1. Hg₂GeSe₄ in C2: GGA-PBE a-axis lattice constant 8.232 Å, unit-cell parameter b 11.69 Å, length of lattice vector c 5.819 Å, D_calc 6.621 g/cc, ⟨d_NN⟩ 2.503 Å, average bond length from Hg to its 4 closest atoms 2.727 Å; vs observed: Hg2GeSe4 (tetragonal, low-temperature modification, I-4): density = 7.09 g/cm³ (direct experimental density, not X-ray)
2. CaCo₂P₂ in I4/mmm: GGA-PBEsol a-axis lattice constant 3.800 Å, length of lattice vector c 9.423 Å, D_calc 5.368 g/cc, ⟨d_NN⟩ 2.360 Å, shortest interatomic distance d_min 2.212 Å; vs observed: a = 3.858, c = 9.593 Å
3. InGaAl₂N₄ in P3m1, Mg atom occupying an In lattice site (MgIn), substituted fraction x = 1/4: GGA-PBE substitution energy -0.93 eV
4. SnGe₂ in P3m1, neutral Sn monovacancy (VSn) (site 2 of 2), Ge-rich environment, 24 atoms per supercell: DFT-LDA formation energy 2.55 eV
5. InGa₂AsSb₂ in P3m1, (112̄0) face, 6.5 Å thick film: SevenNet-0 (machine-learned potential) surface energy per unit area 0.38 J m-2
6. MgCd₅Se₃Te₃ in P3m1, As atom occupying a Te lattice site (AsTe) (next to 3 Cd and 1 Mg), substituted fraction x = 1/9: SevenNet-l3i5 (machine-learned potential) substitution energy 1.06 eV
7. SrCaRu2O6 in I-42m: r²SCAN (remark: doubtful: it includes the strain energy of another functional's geometry) E_form -2.03 eV atom⁻¹
8. Cu₂GaBSe₄ in I4̄, (100) face, 10.8 Å thick film: HSE03 calculated minimum vertical band gap 0.876 eV